Ge3Sb2Se3Te3 [C2/m, monoclinic] by SevenNet-l3i5 (machine-learned potential) => atomic volume 28.0 Å³ per atom
Hf3SiNb2N6 [P-3m1, trigonal], uniaxial strain ε = +0.5% along [11-20] by DFT (PBEsol) => atomic volume 10.5 Å³ per atom
zinc-blende GaP by DFT-LDA => atomic volume 19.6 Å³ per atom [experiment: volume = 20.24 Å³/atom (diffraction)]
NaBiS2 [I4_1/amd, tetragonal], (001) biaxial strain, ε = +3% by DFT (PBEsol) => atomic volume 24.1 Å³ per atom
Ag2Cu7Sn2In [P3m1, trigonal] by DFT (PBE) => atomic volume 15.6 Å³ per atom
BaPbSn2O6 [P4/mmm, tetragonal] by WC => atomic volume 14.1 Å³ per atom
In5GaP6 [P-4m2, tetragonal] by r2SCAN meta-GGA => atomic volume 24.8 Å³ per atom
Li4PCl [R-3m, rhombohedral], (0001) biaxial strain, ε = -1.5% by PET-OMat-S (machine-learned potential) => atomic volume 17.9 Å³ per atom
FeCoSn2 [P6/mmm, hexagonal] by MACE-MPA-0 (machine-learned potential) => atomic volume 17.4 Å³ per atom
PdNiGe2 [Pmn2_1, orthorhombic], (001) biaxial strain, ε = +3.6% by DFT (PBEsol) => atomic volume 15.4 Å³ per atom
Mn2YNbO6 [Cc] by r2SCAN meta-GGA => atomic volume 13.5 Å³ per atom
Ba2ZrTiO6 [P4/mmm, tetragonal] by DFT (PBEsol) => atomic volume 13.7 Å³ per atom
HgCdC2O6 [R-3, rhombohedral], (0001) biaxial strain, ε = +4.5% by DFT (PBE) => atomic volume 12.8 Å³ per atom
B2 RuAl [Pm-3m, cubic], under an applied pressure of 5 GPa by PET-MAD-S 1.6 (machine-learned potential) => atomic volume 12.9 Å³ per atom [experiment: RuAl (Pm-3m) at ambient pressure: volume = 13.39 Å³/atom (diffraction)]
filled skutterudite KFe4Sb12 by DFT (PBE) => atomic volume 23.1 Å³ per atom
SiGe [I-4m2, tetragonal] by DFT (PBEsol) => atomic volume 16.7 Å³ per atom